Computed values

CoO6Pt3 (space group Cmmm, no. 65)
functional: hybrid DFT (HSE06)
remark: not the ground state
atomic volume: 11.0 Å³ per atom

Nb4N5 (space group I4/m), -1.6% biaxial strain in the (001) plane
functional: HSEsol
atomic volume: 10.6 Å³ per atom
experiment: unstrained Nb4N5 (I4/m): volume = 11.28 Å³/atom (diffraction)

phenacite-type Ge3N4, at 5 GPa
functional: r2SCAN+D3(BJ)-ATM
atomic volume: 12.0 Å³ per atom

CdInSSb (space group R3m, no. 160)
functional: AM05
atomic volume: 30.5 Å³ per atom

O2RbSb (space group C2/c, no. 15)
functional: DFT (LDA)
atomic volume: 19.2 Å³ per atom

InNTi3 (space group Pm-3m, no. 221)
functional: DFT (r2SCAN)
atomic volume: 14.6 Å³ per atom

ordered Mo0.75W0.25O2 (space group Pm-3m, no. 221)
functional: HISS
atomic volume: 9.7 Å³ per atom

Cd2MgSeTe2 (space group Cm)
functional: DFT (PBEsol)
atomic volume: 31.6 Å³ per atom